Computed values

compound & symmetry & system & method & remark & result & measured \\
\hline
Sc$_{4}$C$_{2}$SbAs & P$\bar{6}$m2 & - & r²SCAN & - & calculated band gap 0.0 eV & - \\
BaCu$_{2}$O$_{2}$ & I4$_{1}$/amd & (001)-plane biaxial strain: +1% & optB88-vdW & - & strain energy E$_{s}$ 0.907 meV per atom; mean biaxial stress (tension positive) 0.870 GPa & - \\
BaCuGa$_{3}$ & I4mm & - & r2SCAN+rVV10 & - & calculated band gap 0.0 eV & - \\
GaS (gallium(II) sulfide) & R$\bar{3}$m & [11$\bar{2}$0] axis strained by +2.4%, remaining dimensions unchanged & rev-vdW-DF2 & - & calculated direct band gap 1.123 eV & GaS (3-layer polytype, R-3m): band gap = 2.55 eV (film, room-temperature photoluminescence) \\
GaBr2I & C2/m & at 2 GPa & r2SCAN+D3(BJ) & - & cell volume per atom 32 Å^3/atom & - \\
CO2-III & Cmce & - & HSE06+D3 & doubtful: two programs disagree under rVV10 & cell volume per atom 15 Å^3/atom & CO2 (Pa-3): volume = 14.82 Å³/atom (150 K, diffraction) \\
perovskite potassium nickel trifluoride & - & (001)-plane biaxial strain: -0.75% & TPSS & - & net spin moment 0.0 μB per atom & - \\
Ru5RhPt2 & P3m1 & +2.25% uniaxial strain along [11-20] & r²SCAN & - & cell volume per atom 14 Å^3/atom & - \\